DFT results

[PBEsol] ordered Sn0.5Si0.5 (Imm2) (remark: doubtful: it includes the strain energy of another functional's geometry): enthalpy of formation = 0.2 eV/atom
[PBE] GeSi5C5Sn (P3m1): enthalpy of formation = 0.2 eV/atom
[r2SCAN+D3(BJ)+SOC] Hf2S3Se (Cm), sheet, 1 layer: enthalpy of formation = -1.7 eV/atom
[PBEsol] Y2O3 (R-3c) (remark: doubtful: it includes the strain energy of another functional's geometry): enthalpy of formation = -3.6 eV/atom; vs measured: Y2O3 (cubic, Ia-3): formation enthalpy -455.4 kcal/mol (298 K)
[WC] La8Sn5Pb (I-4): enthalpy of formation = -0.8 eV/atom
[MACE-MPA-0 (machine-learned potential)] InTe (R3m) (remark: doubtful: it includes the strain energy of another functional's geometry): enthalpy of formation = -0.3 eV/atom; vs measured: InTe (I4/mcm): formation enthalpy -71.2 kJ/mol (298.15 K, direct synthesis in a calorimetric bomb)
[MACE-MPA-0+D3(BJ) (machine-learned potential)] ordered InSe0.5S0.5 (P3m1): enthalpy of formation = -0.5 eV/atom
[PBE] ordered W0.5Mo0.5S1.25Te0.75 (Cm), nanosheet, 1-layer slab (remark: doubtful: it includes the strain energy of another functional's geometry): enthalpy of formation = -0.6 eV/atom